Computed values

cubic O₇Sc₂Ti₂ [Fd3̄m] by rigid-ion Morse (force field) -> mean atomic volume 11.1 Å3/atom
monoclinic Ag₂Sn₅ [C2/m] by AM05 -> mean atomic volume 23.8 Å3/atom
cubic perovskite rubidium calcium hydride, +0.8% biaxial strain parallel to (001) by r²SCAN -> mean atomic volume 18.7 Å3/atom [measured: unstrained RbCaH3 (Pm-3m): volume = 18.80 Å³/atom (diffraction)]
tetragonal AgAlO₄Ti [I4̄] by r²SCAN -> mean atomic volume 15.1 Å3/atom
SnMoS4 [P2/m] by optB88-vdW -> mean atomic volume 21.2 Å3/atom
tetragonal zinc telluride [P4₂/mnm] by PET-OMat-S (machine-learned potential) -> mean atomic volume 31.2 Å3/atom [measured: ZnTe (F-43m): volume = 28.08 Å³/atom (diffraction)]
C7H4Cl2O [P21] by LDA -> mean atomic volume 11.2 Å3/atom [measured: volume = 12.56 Å³/atom (120 K, diffraction)]
monoclinic Ba₂O₂Se₂Sn [P2₁/m] by r²SCAN -> mean atomic volume 24.9 Å3/atom
tetragonal ordered PbHf₀.₅Ti₀.₅O₃ [P4/mmm] by r²SCAN -> mean atomic volume 13.1 Å3/atom
Sc2S2Te [I4/mmm] by PBEsol -> mean atomic volume 22.4 Å3/atom
orthorhombic ordered Cs₀.₅K₀.₅NbO₃ [Amm2] by SevenNet-l3i5 (machine-learned potential) -> mean atomic volume 14.8 Å3/atom
tetragonal N₅Ta₄ [I4/m], -2% biaxial strain parallel to (100) by PBEsol -> mean atomic volume 10.7 Å3/atom
TiV3Co8 [P-4m2] by PET-OMat-S (machine-learned potential) -> mean atomic volume 11.7 Å3/atom
orthorhombic AgCl₅Mg₂ [Cmcm] by PBE0-1/3 -> mean atomic volume 23.1 Å3/atom
TiRe3S4Se4 [P3m1] by r2SCAN+D3(BJ) -> mean atomic volume 19.5 Å3/atom
VTe2 [Pa-3] by LDA -> mean atomic volume 23.6 Å3/atom [measured: VTe2 (C2/m): volume = 24.47 Å³/atom (diffraction)]
tetragonal MgSi₂SrZn [P4₂/mmc] by TM -> mean atomic volume 20.1 Å3/atom
rhombohedral Al₄Fe₂Mn [R3̄m], P = 15 GPa by PET-OMat-S (machine-learned potential) -> mean atomic volume 12.3 Å3/atom
orthorhombic tin dioxide [Pbca] by MACE-MPA-0 (machine-learned potential) -> mean atomic volume 13.1 Å3/atom [measured: SnO2 (P42/mnm): volume = 11.92 Å³/atom (diffraction)]
monoclinic Mg₂O₈Ta₃ [C2/m] by MACE-MPA-0 (machine-learned potential) -> mean atomic volume 11.8 Å3/atom
tetragonal Ru₈Si [I4/mmm] by MACE-MPA-0 (machine-learned potential) -> mean atomic volume 13.8 Å3/atom
orthorhombic ordered BeZnS₀.₅Te₁.₅ [Pmm2] by PBEsol+U -> mean atomic volume 22.4 Å3/atom
AsRhF6 [R-3] by HSE06 -> mean atomic volume 14.1 Å3/atom
Ba3Ga2Ge2 [Immm], -2.4% biaxial strain in the (001) plane by r²SCAN -> mean atomic volume 30.2 Å3/atom